First-principles data

Calculations on a sheet of PbSe (+1% uniaxial strain in its plane, at right angles to a shortest lattice vector, other dimensions held) with revPBE yield an electron band mass of 0.13 m0. Calculations on wurtzite ZnS (P6$_3$mc) (-3% uniaxial strain along [11-20]) with DFT (LDA) yield a cell volume per atom of 19 Å³/atom. In the lab, unstrained ZnS (P63mc) shows a volume of 19.81 Å³/atom (diffraction). With DFT-PBEsol, we obtain for anti-NiAs-type NbN (+1.6% biaxial strain in the (0001) plane) a lattice parameter a of 3.005 angstrom, a cell parameter along the c axis of 5.456 angstrom, a mass per unit volume of 8.322 g/cc, an average nearest-neighbor distance ⟨d$_{NN}$⟩ of 2.207 angstrom, a shortest bond length from N to its first coordination sphere of 2.207 angstrom and a longest center-to-vertex distance in the N coordination polyhedron of 2.207 angstrom. As measured, unstrained NbN (hexagonal, P63/mmc) has a = 2.968, c = 5.548 Å. As measured, unstrained NbN (phase not stated) has a density of 8.4 g/cm³ (298 K). Calculations on alpha-cristobalite SiO2 (P41212) (-1.5% biaxial strain in the (001) plane) with DFT-PBEsol yield a cell volume per atom of 14 Å³/atom. As measured, unstrained SiO2 (P41212) has a volume of 14.35 Å³/atom (diffraction). With PET-OMat-S (machine-learned potential), we obtain for Ti$_2$Co$_3$Al$_3$ (P$\bar{4}$m2) a formation energy of -0.4 eV atom⁻¹. With PET-OMat-S+D3(BJ) (machine-learned potential), we obtain for W2Mo2Se5Te3 (P3m1) (remark: without LO-TO splitting) a top zone-centre optical mode of 324 cm-1. With DFT-PBEsol, we obtain for Co$_2$PtIrSi$_4$ (Pm) (on the lattice of Co2PtNiSi4) an average nearest-neighbor distance ⟨d$_{NN}$⟩ of 2.264 angstrom and an average of the 10 shortest interatomic distances from the Ir site of 2.556 angstrom. Calculations on Mo3ReS5Se3 (No. 156) (+2.4% [11-20] uniaxial strain, lateral dimensions fixed) with r²SCAN+D3(BJ) yield a DOS near E$_F$ (about ±0.4 eV) of 0.298 states/eV per atom, an E$_{strained}$ − E$_{unstrained}$ of 4.714 meV atom⁻¹ and an axial stress under uniaxial loading (tensile positive) of 3.142 GPa. Calculations on HfTi2N3 (Immm) (-2.4% uniaxial strain along [100]) with PET-OMat-S (machine-learned potential) yield an E$_{strained}$ − E$_{unstrained}$ of 7.065 meV atom⁻¹ and an axial stress under uniaxial loading (tensile positive) of -9.203 GPa. With DFT-r2SCAN, we obtain for Rb$_3$MgMn$_2$F$_9$ (P6$_3$/mmc) a largest atomic spin magnetic moment of 4.610 Bohr magnetons. Calculations on La$_3$Pt$_2$ (R$\bar{3}$) with PET-OMat-S (machine-learned potential) yield a cell volume per atom of 28 Å³/atom. With DFT-PBEsol, we obtain for Co$_6$PtNi (P$\bar{6}$m2) a DOS near E$_F$ (about ±0.2 eV) of 0.696 states/eV per atom, a spin polarisation of the electronic states near the Fermi level of -53.16 % and a largest atomic spin magnetic moment of 1.686 Bohr magnetons. Calculations on CoIn$_2$ (I4/mmm) with SevenNet-0 (machine-learned potential) yield a cell volume per atom of 19 Å³/atom. Experiment gives CoIn2 (Fddd) a volume of 18.46 Å³/atom (diffraction). Calculations on KH (Fm-3m) with DFT-PBE yield a cell volume per atom of 23 Å³/atom. Measurements on KH (Fm-3m) find a volume of 23.15 Å³/atom (diffraction). With DFT-r2SCAN, we obtain for ordered ScTa$_{0.5}$Nb$_{0.5}$O$_4$ (I$\bar{4}$) (-3% biaxial strain in the (001) plane, other dimensions held) an average nearest-neighbor distance ⟨d$_{NN}$⟩ of 1.911 angstrom, a shortest bond length from Ta to its first coordination sphere of 1.880 angstrom and a longest center-to-vertex distance in the Ta coordination polyhedron of 1.880 angstrom. Calculations on Pt$_6$PbSb (P4/mmm) (+1.5% uniaxial strain along [110]) with PET-OMat-S (machine-learned potential) yield a cell volume per atom of 17 Å³/atom.